DFT results

CAM-B3LYP run on orthorhombic Ga2B4N3P3 (No. 21) finished: theoretical band gap Eg = 3.88 eV
r2SCAN+rVV10 run on hexagonal TiMoSe4 (No. 187) finished: theoretical band gap Eg = 0.00 eV
HISS run on trigonal Cd3BeS3Te (No. 156) finished: theoretical band gap Eg = 1.01 eV
OFR2 run on tetragonal AgInSb (No. 129) finished: theoretical band gap Eg = 0.00 eV
HSE06 run on orthorhombic Mg3ZnO4 (No. 25), pressurized to 16 GPa finished: theoretical band gap Eg = 3.88 eV
PBEsol run on CaZn3In (I4mm) finished: theoretical band gap Eg = 0.00 eV
DD-r2SCANH run on monoclinic Ca2HfZrN4 (No. 10) finished: theoretical band gap Eg = 1.53 eV
HSE06 run on rhombohedral HfNbSiN (No. 160) finished: theoretical band gap Eg = 0.00 eV
r2SCAN run on rhombohedral Al5N4Sb (No. 160) finished: theoretical band gap Eg = 0.00 eV
HISS run on La2Br4ICl (Amm2) finished: theoretical band gap Eg = 3.92 eV
HSE06 run on tetragonal Fe5Al4Si (No. 123) (remark: doubtful: the cell isn't fully relaxed) finished: theoretical band gap Eg = 0.00 eV
HSE12s run on tetragonal PdAuZn (No. 107) (remark: doubtful: it relaxed to a cell whose proportions differ from the given one's by over 8%) finished: theoretical band gap Eg = 0.00 eV
HSE06 run on rhombohedral AgCNS (No. 160), uniaxial [1-100] strain of +0.5% finished: theoretical band gap Eg = 3.39 eV [measured: AgCNS (C2/c): band gap = 3.4 eV (powder, nanostructure, diffuse reflectance)]
HSE06 run on rhombohedral Zr2Hf3Ir (No. 166), at the lattice parameters of Zr2Ti3Ir finished: theoretical band gap Eg = 0.00 eV
HISS run on rhombohedral YAl2CNO (No. 166), at the lattice parameters of ScAl2CNO finished: theoretical band gap Eg = 1.12 eV
HSE06 run on monoclinic Cu2ZnGeTe3S (No. 8) finished: theoretical band gap Eg = 0.59 eV